Calculated properties

Compound & Space group & Case & Functional & Remark & Result & observed \\
\hline
LiMgH$_{3}$ & R3c & - & DFT-LDA & - & average high-frequency dielectric constant 4.214; long-wavelength refractive index n$_{∞}$ averaged over polarisation directions 2.053; birefringence (n$_{e}$ − n$_{o}$) 0.016 & - \\
In$_{2}$ZrCl$_{6}$ & P$\bar{3}$m1 & - & DFT-LDA & - & average high-frequency dielectric constant 4.141; long-wavelength refractive index n$_{∞}$ averaged over polarisation directions 2.035 & - \\
CdI$_{2}$Cl & C2 & - & GGA-PBEsol & - & average high-frequency dielectric constant 5.055; long-wavelength refractive index n$_{∞}$ averaged over polarisation directions 2.248 & - \\
BeCd$_{2}$Te$_{3}$ & P3m1 & +2.4% biaxial strain in the (0001) plane & GGA-PBEsol & doubtful & average high-frequency dielectric constant 8.456; long-wavelength refractive index n$_{∞}$ averaged over polarisation directions 2.908 & - \\
InGa2AlAs2P2 & P2 & - & r²SCAN+D4 & - & average high-frequency dielectric constant 9.785; long-wavelength refractive index n$_{∞}$ averaged over polarisation directions 3.128 & - \\
Li2AcBSeS3 & Cm & - & GGA-PBEsol & - & average high-frequency dielectric constant 6.228; long-wavelength refractive index n$_{∞}$ averaged over polarisation directions 2.495 & - \\
tetragonal LaOF & P4/nmm & - & GGA-PBEsol & - & average high-frequency dielectric constant 3.653; long-wavelength refractive index n$_{∞}$ averaged over polarisation directions 1.911; birefringence (n$_{e}$ − n$_{o}$) -0.115 & - \\
ZnSe & - & +3% uniaxial strain along [001], other dimensions held & GGA-PBEsol & doubtful & average high-frequency dielectric constant 7.543; long-wavelength refractive index n$_{∞}$ averaged over polarisation directions 2.746 & unstrained ZnSe (F-43m): electronic permittivity 5.9; unstrained ZnSe (cubic, F-43m): refractive index 2.6 (single crystal, at 633 nm) \\
TlInBr3 & R3 & - & r²SCAN & - & average high-frequency dielectric constant 4.580; long-wavelength refractive index n$_{∞}$ averaged over polarisation directions 2.140 & - \\
Ba$_{2}$Mg$_{3}$O$_{5}$ & Immm & - & r²SCAN & - & average high-frequency dielectric constant 3.710; long-wavelength refractive index n$_{∞}$ averaged over polarisation directions 1.926 & - \\
Ta$_{2}$O$_{5}$ & Cmmm & +1.6% biaxial strain in the (010) plane & DFT-LDA & - & average high-frequency dielectric constant 5.685; long-wavelength refractive index n$_{∞}$ averaged over polarisation directions 2.384 & unstrained Ta2O5 (phase not stated): electronic permittivity 4.84 (from refractive index squared), refractive index 2.28 (at 400 nm) \\
PbSi$_{4}$C$_{5}$ & I$\bar{4}$m2 & - & GGA-PBEsol & doubtful & average high-frequency dielectric constant 8.409; mean κ$_{lat}$ (T = 300 K) 124.8 W/(m K); phonon thermal conductivity κ$_{ph}$ in the plane normal to c at 300 K 165.6 W/(m K); κ$_{l}$,avg (300 K, no isotope scattering) 135.0 W/(m K); long-wavelength refractive index n$_{∞}$ averaged over polarisation directions 2.900 & - \\
ScCl3 & Pm-3m & - & EV93 & - & average high-frequency dielectric constant 3.342; long-wavelength refractive index n$_{∞}$ averaged over polarisation directions 1.828; birefringence (n$_{e}$ − n$_{o}$) 0.000 & - \\
Ag2AlBSe4 & I-4 & - & r²SCAN & - & average high-frequency dielectric constant 7.026; long-wavelength refractive index n$_{∞}$ averaged over polarisation directions 2.651 & - \\
Li2RaPbSe4 & I-42m & - & r²SCAN & doubtful & average high-frequency dielectric constant 6.055; long-wavelength refractive index n$_{∞}$ averaged over polarisation directions 2.461 & - \\
CsNa$_{2}$SbSe$_{3}$S & Cm & - & GGA-PBEsol & - & average high-frequency dielectric constant 4.573; long-wavelength refractive index n$_{∞}$ averaged over polarisation directions 2.139 & - \\
Lu6WO12 & R-3 & - & r²SCAN & - & average high-frequency dielectric constant 4.388; long-wavelength refractive index n$_{∞}$ averaged over polarisation directions 2.095; birefringence (n$_{e}$ − n$_{o}$) -0.045 & - \\
La4Se3O4 & Amm2 & -2.4% biaxial strain in the (010) plane, other dimensions held & r²SCAN & doubtful: the k-mesh, or the interpolation on it, may be too coarse & average high-frequency dielectric constant 8.594 & - \\
Cs$_{2}$Rb$_{2}$BeAs$_{2}$ & R$\bar{3}$m & - & GGA-PBEsol & doubtful & average high-frequency dielectric constant 5.036; long-wavelength refractive index n$_{∞}$ averaged over polarisation directions 2.244 & - \\
BaScAgS2Se & Cmcm & at 2 GPa & GGA-PBEsol & doubtful & average high-frequency dielectric constant 8.214; long-wavelength refractive index n$_{∞}$ averaged over polarisation directions 2.866 & - \\
NaLi$_{2}$GaI$_{4}$ & I4/mmm & - & GGA-PBEsol & - & average high-frequency dielectric constant 5.626; long-wavelength refractive index n$_{∞}$ averaged over polarisation directions 2.372; birefringence (n$_{e}$ − n$_{o}$) -0.258 & - \\
Cd$_{2}$HgSnS$_{4}$ & Pmm2 & - & GGA-PBEsol & doubtful & average high-frequency dielectric constant 8.072; long-wavelength refractive index n$_{∞}$ averaged over polarisation directions 2.841 & - \\
LiTa$_{3}$O$_{8}$ & Cm & - & r²SCAN & - & average high-frequency dielectric constant 4.075; long-wavelength refractive index n$_{∞}$ averaged over polarisation directions 2.019 & - \\
K3H2F & P-3m1 & - & PBEsol+D3(BJ) & - & average high-frequency dielectric constant 2.536; long-wavelength refractive index n$_{∞}$ averaged over polarisation directions 1.592; birefringence (n$_{e}$ − n$_{o}$) -0.017 & - \\
CaCl$_{4}$ & P$\bar{1}$ & - & r²SCAN & - & average high-frequency dielectric constant 3.464; long-wavelength refractive index n$_{∞}$ averaged over polarisation directions 1.861 & - \\
Cs$_{4}$KCuO$_{2}$Se & P4/mmm & - & DFT-LDA & doubtful & average high-frequency dielectric constant 3.698; long-wavelength refractive index n$_{∞}$ averaged over polarisation directions 1.923 & - \\
CaHfN2 & P4/nmm & - & DFT-LDA & - & average high-frequency dielectric constant 6.711; long-wavelength refractive index n$_{∞}$ averaged over polarisation directions 2.591; birefringence (n$_{e}$ − n$_{o}$) -0.008 & - \\
Cd$_{2}$Sn$_{3}$O$_{8}$ & C2/m & at 1.5 GPa & r²SCAN+D3(BJ) & - & average high-frequency dielectric constant 3.961; long-wavelength refractive index n$_{∞}$ averaged over polarisation directions 1.990 & - \\
Rb4OBrI & I4mm & - & r²SCAN+D3(BJ)-ATM & doubtful & average high-frequency dielectric constant 2.694; long-wavelength refractive index n$_{∞}$ averaged over polarisation directions 1.641 & - \\
SrTiO$_{3}$ & P2$_{1}$/m & - & HLE16 & - & average high-frequency dielectric constant 3.225; long-wavelength refractive index n$_{∞}$ averaged over polarisation directions 1.796 & SrTiO3 (Pm-3m): electronic permittivity 6.2 (from n squared), refractive index 2.49 (average index, visible) \\
RbK2OCl & P4/mbm & - & GGA-PBEsol & doubtful & average high-frequency dielectric constant 2.900; long-wavelength refractive index n$_{∞}$ averaged over polarisation directions 1.703 & - \\
Ba2CaZn3O3S3 & R3 & -1.5% biaxial strain in the (0001) plane & r²SCAN+D3(BJ) & - & average high-frequency dielectric constant 4.609; long-wavelength refractive index n$_{∞}$ averaged over polarisation directions 2.147; birefringence (n$_{e}$ − n$_{o}$) -0.192 & - \\